- Cr2AlInSe6 (chromium aluminum indium selenide) (Cm, #8), antiferromagnetic order between adjacent (001) planes: sX-LDA calculated min. direct gap 1.302 eV, maximum site-projected spin moment 3.662 μ_B
- VCo7 intermetallic (P-6m2, #187): PBEsol+SOC (remark: doubtful) density of electronic states g(E) within roughly 0.2 eV on either side of the Fermi level 0.988 states/eV per atom, maximum site-projected spin moment 1.443 μ_B, magnitude of the largest atomic orbital magnetic moment 0.064 μ_B
- UGe2 (Cmmm): PET-OMat-S (machine-learned potential) average volume per atom 20.3 Å^3/atom
- Y3Co7Pt2 intermetallic (R-3m, #166): DFT-PBEsol E_form -0.32 eV per atom
- CrNi3 intermetallic (R-3m, #166): DFT-PBEsol average volume per atom 10.6 Å^3/atom
- Ag2Cs4PAs (Amm2, #38), biaxially strained by -1.6% in the (100) plane: DFT-HSE06 longest Cs–X distance (X = first-shell neighbor) 4.370 Å, strain perpendicular to the (100) plane 1.627 %
- Zr3ZnP (zirconium zinc phosphide) (Cmcm, #63): DFT-PBEsol calculated band-gap energy 0.00 eV
- PdCoSn intermetallic (P4/nmm, #129): DFT-PBEsol calculated band-gap energy 0.00 eV
- C17H22B10 (P-1, #2): r2SCAN+D3(BJ) a-axis lattice constant 6.774 Å, length of lattice vector b 11.66 Å, lattice constant c 12.60 Å, mass per unit volume 1.254 g cm⁻³, average nearest-neighbor distance 1.165 Å, shortest center-to-vertex distance in the H coordination polyhedron 1.080 Å [measured: a = 6.971, b = 11.76, c = 12.98 Å (single crystal, 293 K, single-crystal X-ray diffraction, on the paper's own axes)]
- NiCa2O3Br (P4/nmm, #129): PBEsol+DMFT highest long-lived on-site d-electron moment in the paramagnetic (PM) phase 0.882 μ_B, largest instantaneous d-shell magnetic moment 1.400 μ_B, quasiparticle mass enhancement factor m*/m_b 2.845
- InYSe2 (indium yttrium selenide) (Cmme, #67): DFT-PBEsol density of electronic states g(E) within roughly 0.4 eV on either side of the Fermi level 0.243 states/eV per atom
- BaSrCo4P8 (barium strontium cobalt phosphide) (P4/mmm, #123), under 3 GPa pressure: DFT-r2SCAN average volume per atom 16.4 Å^3/atom